Relaxed structures from a DFT study of Ni on In's site in In2O3 (Ia-3); S6-symmetric In site

They can include metastable forms, forms that only their symmetry keeps from distorting, and reference structures, such as a clean host or a free molecule. Many lattices were held, and may come from another functional.

A supercell with the defect (31 In, 1 Ni and 48 O atoms, charge -1, net moment 2 μB), relaxed in r2SCAN:
80
Lattice="0 0 -10.1756 0 10.1756 0 10.1756 0 0" pbc="T T T"
In 7.678 2.156 -10.156
In 7.655 7.313 -10.173
O 3.673 1.348 -9.204
O 6.522 3.73 -9.207
O 1.432 6.434 -9.217
O 8.788 8.848 -9.244
O 9.243 1.388 -8.848
O 0.972 3.673 -8.828
O 3.741 4.113 -8.752
O 6.065 6.513 -8.833
O 4.114 8.748 -8.838
O 1.328 9.243 -8.788
O 6.434 0.959 -8.743
O 8.838 6.062 -8.748
In 5.095 2.538 -7.98
In 0.02 7.678 -8.019
In 2.863 10.173 -7.655
In 8.02 10.156 -7.678
In 2.196 5.095 -7.638
In 7.295 5.084 -7.64
In 10.173 2.521 -7.313
In 5.092 7.64 -7.295
O 1.348 0.972 -6.503
O 8.833 4.11 -6.513
O 3.746 6.06 -6.516
O 6.446 9.208 -6.522
O 4.113 1.423 -6.435
O 6.06 3.66 -6.43
O 0.968 6.522 -6.445
O 9.217 8.744 -6.434
O 8.748 1.338 -6.061
O 1.423 3.741 -6.062
O 6.516 6.43 -6.06
O 3.662 8.833 -6.065
In 0 0 -5.088
In 5.088 0 -5.088
In 2.538 2.196 -5.081
In 7.64 2.88 -5.084
In 0 5.088 -5.088
In 5.088 5.088 -5.088
In 2.536 7.295 -5.092
In 7.638 7.98 -5.095
O 6.513 1.343 -4.11
O 3.66 3.746 -4.115
O 8.752 6.435 -4.113
O 1.428 8.838 -4.114
O 3.73 0.968 -3.654
O 0.959 1.432 -3.742
O 9.208 3.654 -3.73
O 6.43 4.115 -3.66
O 1.343 6.065 -3.662
O 4.115 6.516 -3.746
O 6.063 8.752 -3.741
O 8.828 9.204 -3.673
In 5.084 2.536 -2.88
In 0.002 7.655 -2.862
In 2.156 0.02 -2.497
In 7.313 0.002 -2.521
In 2.88 5.092 -2.535
In 7.98 5.081 -2.538
In 10.156 2.497 -2.156
In 5.081 7.638 -2.196
O 8.848 0.932 -1.388
O 1.338 4.114 -1.427
O 6.435 6.063 -1.423
O 3.742 9.216 -1.432
O 6.061 1.428 -1.338
O 4.111 3.663 -1.343
O 9.204 6.503 -1.348
O 0.932 8.788 -1.328
O 8.744 3.742 -0.959
O 3.654 6.446 -0.968
O 6.503 8.828 -0.972
O 1.388 1.328 -0.932
Ni 0 0 0
In 5.088 0 0
In 2.521 2.863 -0.002
In 0 5.088 0
In 5.088 5.088 0
In 2.498 8.019 -0.019

A supercell with the defect (63 In, 1 Ni and 96 O atoms, charge -1, net moment 2 μB), relaxed in r2SCAN:
160
Lattice="-10.1756 -10.1756 0 -10.1756 0 -10.1756 0 -10.1756 -10.1756" pbc="T T T"
O -11.564 -11.503 -19.417
O -14.29 -13.834 -19.009
O -16.611 -16.238 -18.93
In -12.333 -10.194 -17.855
In -13.058 -15.259 -17.81
In -15.255 -12.714 -17.465
In -10.18 -7.655 -17.492
O -16.608 -14.29 -16.69
O -13.907 -11.142 -16.698
O -8.829 -9.203 -16.675
O -16.238 -18.93 -16.611
O -14.289 -16.69 -16.607
O -11.136 -11.608 -16.604
O -18.93 -16.611 -16.238
O -13.836 -13.921 -16.233
O -11.605 -8.837 -16.235
In -12.714 -17.465 -15.255
In -15.264 -15.264 -15.264
In -17.811 -13.058 -15.258
In -12.714 -12.371 -15.274
In -10.18 -10.173 -15.267
In -7.632 -7.975 -15.267
O -13.834 -19.009 -14.29
O -16.69 -16.607 -14.29
O -11.604 -13.921 -14.292
O -8.751 -11.518 -14.291
O -13.841 -8.831 -14.289
O -11.141 -16.698 -13.907
O -16.233 -13.836 -13.921
O -14.292 -11.604 -13.92
O -9.207 -8.749 -13.914
O -11.148 -6.515 -13.918
O -13.921 -16.233 -13.836
O -19.009 -14.289 -13.834
O -8.831 -14.289 -13.841
O -11.52 -11.146 -13.835
O -6.433 -9.203 -13.837
In -15.259 -17.811 -13.058
In -10.178 -12.72 -13.066
In -17.465 -15.255 -12.714
In -12.371 -15.274 -12.714
In -13.066 -10.178 -12.72
In -7.977 -10.175 -12.721
In -2.859 -10.172 -12.696
In -12.377 -5.085 -12.719
In -15.274 -12.714 -12.371
In -5.085 -12.719 -12.377
In -10.177 -7.63 -12.374
In -10.194 -17.855 -12.333
O -11.503 -19.416 -11.564
O -8.836 -16.235 -11.605
O -13.921 -14.292 -11.604
O -16.604 -11.136 -11.607
O -6.437 -11.145 -11.602
O -11.52 -9.208 -11.602
O -8.833 -6.06 -11.6
O -11.146 -13.835 -11.52
O -19.416 -11.564 -11.503
O -9.207 -11.602 -11.52
O -14.291 -8.751 -11.519
O -4.116 -8.746 -11.515
O -6.062 -6.511 -11.52
O -11.149 -3.676 -11.523
O -11.607 -16.604 -11.136
O -16.698 -13.907 -11.142
O -6.515 -13.918 -11.148
O -13.834 -11.52 -11.146
O -3.676 -11.523 -11.148
O -8.75 -8.831 -11.144
O -11.602 -6.438 -11.145
In -7.655 -17.492 -10.18
In -10.173 -15.267 -10.18
In -12.72 -13.066 -10.178
In -7.63 -12.374 -10.177
In -17.855 -12.333 -10.194
In -15.267 -10.18 -10.173
In -10.176 -10.176 -10.176
In -5.084 -10.171 -10.178
In -12.721 -7.977 -10.175
In -2.496 -8.018 -10.157
In -7.632 -7.285 -10.173
In -10.178 -5.084 -10.171
In -5.088 -5.088 -10.176
In -12.697 -2.859 -10.171
O -8.749 -13.914 -9.206
O -11.602 -11.52 -9.208
O -16.676 -8.829 -9.203
O -6.517 -8.831 -9.205
O -13.837 -6.433 -9.203
O -3.654 -6.444 -9.21
O -8.744 -3.747 -9.215
O -9.203 -16.675 -8.828
O -11.519 -14.291 -8.751
O -14.29 -13.841 -8.831
O -16.235 -11.605 -8.837
O -6.06 -11.6 -8.833
O -0.935 -8.788 -8.848
O -11.144 -8.75 -8.831
O -9.205 -6.517 -8.831
O -8.848 -0.935 -8.787
O -8.831 -11.144 -8.749
O -13.914 -9.206 -8.749
O -3.747 -9.215 -8.744
O -6.431 -6.059 -8.747
O -11.515 -4.116 -8.746
In -10.175 -12.721 -7.977
In -15.267 -7.632 -7.974
In -5.077 -7.637 -7.98
In -10.157 -2.496 -8.018
In -17.492 -10.18 -7.655
In -7.975 -15.267 -7.632
In -12.374 -10.177 -7.63
In -7.285 -10.173 -7.632
In -7.981 -5.077 -7.637
In -2.886 -5.096 -7.637
In -10.173 -7.632 -7.285
In -5.093 -2.541 -7.293
O -13.918 -11.148 -6.514
O -8.831 -9.205 -6.517
O -11.52 -6.062 -6.51
O -1.342 -6.062 -6.517
O -6.431 -4.118 -6.515
O -9.203 -13.837 -6.433
O -11.145 -11.602 -6.437
O -6.059 -8.747 -6.431
O -4.118 -6.515 -6.431
O -9.21 -3.654 -6.444
O -6.51 -11.52 -6.062
O -11.6 -8.833 -6.06
O -8.747 -6.431 -6.059
O -3.662 -3.744 -6.062
O -6.517 -1.343 -6.062
In -12.719 -12.377 -5.085
In -10.171 -10.178 -5.084
In -5.088 -10.176 -5.088
In -7.637 -7.981 -5.078
In -2.541 -7.293 -5.093
In -10.176 -5.088 -5.088
In -5.087 -5.088 -5.088
In 0 -5.088 -5.088
In -7.637 -2.886 -5.096
In -5.088 0 -5.088
O -8.746 -11.515 -4.116
O -6.515 -6.431 -4.118
O -1.421 -3.74 -4.114
O -11.523 -11.148 -3.676
O -6.444 -9.21 -3.654
O -9.215 -8.744 -3.748
O -3.744 -6.062 -3.662
O -6.062 -3.662 -3.744
O -4.113 -1.421 -3.74
In -10.172 -12.696 -2.859
In -5.096 -7.637 -2.886
In -8.018 -10.157 -2.496
In -7.293 -5.093 -2.541
O -3.74 -4.113 -1.421
O -6.061 -6.517 -1.342
O -8.787 -8.848 -0.935
In -5.088 -5.088 0
Ni 0 0 0

A supercell with the defect (31 In, 1 Ni and 48 O atoms, charge -1, net moment 2 μB), relaxed in HSE06:
80
Lattice="0 0 -10.1514 0 10.1514 0 10.1514 0 0" pbc="T T T"
In 7.658 2.152 -10.134
In 7.635 7.293 -10.148
O 3.664 1.345 -9.18
O 6.504 3.721 -9.183
O 1.426 6.418 -9.192
O 8.759 8.82 -9.21
O 9.21 1.393 -8.82
O 0.972 3.664 -8.806
O 6.052 6.496 -8.81
O 4.106 8.729 -8.815
O 1.331 9.21 -8.759
O 6.418 0.959 -8.725
O 3.732 4.102 -8.733
O 8.815 6.045 -8.729
In 5.082 2.532 -7.962
In 0.017 7.658 -7.999
In 7.999 10.134 -7.658
In 2.189 5.082 -7.62
In 7.276 5.071 -7.622
In 2.858 10.148 -7.635
In 10.148 2.516 -7.293
In 5.08 7.622 -7.276
O 1.345 0.972 -6.488
O 8.81 4.1 -6.496
O 3.736 6.047 -6.499
O 6.43 9.183 -6.504
O 4.102 1.419 -6.42
O 6.047 3.652 -6.415
O 0.968 6.504 -6.43
O 9.192 8.725 -6.418
O 3.655 8.81 -6.052
O 8.729 1.336 -6.045
O 1.419 3.732 -6.049
O 6.499 6.415 -6.047
In 0 0 -5.076
In 5.076 0 -5.076
In 2.532 2.189 -5.069
In 7.622 2.875 -5.071
In 0 5.076 -5.076
In 5.076 5.076 -5.076
In 2.53 7.276 -5.08
In 7.62 7.962 -5.082
O 6.496 1.341 -4.1
O 3.652 3.736 -4.105
O 8.733 6.42 -4.102
O 1.423 8.815 -4.106
O 0.959 1.426 -3.734
O 9.183 3.647 -3.721
O 6.416 4.105 -3.652
O 1.341 6.052 -3.655
O 4.105 6.499 -3.736
O 6.049 8.733 -3.732
O 8.806 9.18 -3.664
O 3.721 0.968 -3.647
In 5.071 2.53 -2.875
In 0.003 7.635 -2.858
In 2.152 0.017 -2.494
In 7.293 0.003 -2.516
In 2.875 5.08 -2.53
In 7.962 5.069 -2.532
In 10.134 2.494 -2.152
In 5.069 7.62 -2.189
O 8.82 0.941 -1.393
O 1.336 4.106 -1.423
O 6.42 6.049 -1.419
O 3.734 9.192 -1.426
O 6.045 1.423 -1.336
O 4.1 3.655 -1.341
O 9.18 6.488 -1.345
O 0.941 8.759 -1.331
O 8.725 3.734 -0.959
O 3.647 6.43 -0.968
O 6.488 8.806 -0.972
O 1.393 1.331 -0.941
Ni 0 0 0
In 5.076 0 0
In 2.516 2.858 -0.003
In 0 5.076 0
In 5.076 5.076 0
In 2.494 7.999 -0.017

A supercell with the defect (31 In, 1 Ni and 48 O atoms, charge -1, net moment 2 μB), relaxed in PBEsol:
80
Lattice="0 0 -10.1698 0 10.1698 0 10.1698 0 0" pbc="T T T"
In 7.653 7.31 -10.167
In 7.676 2.152 -10.147
O 3.672 1.347 -9.199
O 6.517 3.728 -9.201
O 1.431 6.431 -9.21
O 8.799 8.851 -9.249
O 9.249 1.371 -8.851
O 0.971 3.672 -8.823
O 6.063 6.51 -8.828
O 4.107 8.744 -8.833
O 1.318 9.249 -8.799
O 6.431 0.96 -8.739
O 3.737 4.108 -8.75
O 8.833 6.063 -8.744
In 5.092 2.537 -7.977
In 0.023 7.676 -8.018
In 8.018 10.147 -7.676
In 2.86 10.167 -7.653
In 2.193 5.092 -7.633
In 7.289 5.082 -7.636
In 10.167 2.516 -7.31
In 5.088 7.636 -7.289
O 1.347 0.971 -6.498
O 8.828 4.106 -6.51
O 3.744 6.058 -6.511
O 6.442 9.201 -6.517
O 4.108 1.42 -6.433
O 6.058 3.659 -6.426
O 0.969 6.517 -6.442
O 9.21 8.739 -6.431
O 8.744 1.337 -6.063
O 1.42 3.737 -6.061
O 6.511 6.426 -6.058
O 3.66 8.828 -6.063
In 0 0 -5.085
In 5.085 0 -5.085
In 2.537 2.193 -5.078
In 7.636 2.881 -5.082
In 0 5.085 -5.085
In 5.085 5.085 -5.085
In 2.534 7.289 -5.088
In 7.633 7.977 -5.092
O 6.51 1.342 -4.106
O 3.659 3.744 -4.112
O 8.75 6.433 -4.108
O 1.426 8.833 -4.107
O 3.728 0.969 -3.653
O 0.96 1.431 -3.739
O 9.201 3.653 -3.728
O 6.426 4.112 -3.659
O 1.342 6.063 -3.66
O 4.112 6.511 -3.744
O 6.061 8.75 -3.737
O 8.823 9.199 -3.672
In 5.082 2.534 -2.881
In 0.003 7.653 -2.86
In 2.152 0.023 -2.494
In 7.31 0.003 -2.516
In 2.881 5.088 -2.534
In 7.977 5.078 -2.537
In 10.147 2.494 -2.152
In 5.078 7.633 -2.193
O 8.851 0.921 -1.371
O 1.337 4.107 -1.426
O 6.433 6.061 -1.42
O 3.739 9.21 -1.431
O 6.063 1.426 -1.337
O 4.106 3.66 -1.342
O 9.199 6.498 -1.347
O 0.921 8.799 -1.318
O 8.739 3.739 -0.96
O 3.653 6.442 -0.969
O 6.498 8.823 -0.971
O 1.371 1.318 -0.921
Ni 0 0 0
In 5.085 0 0
In 2.516 2.86 -0.003
In 0 5.085 0
In 5.085 5.085 0
In 2.494 8.018 -0.023
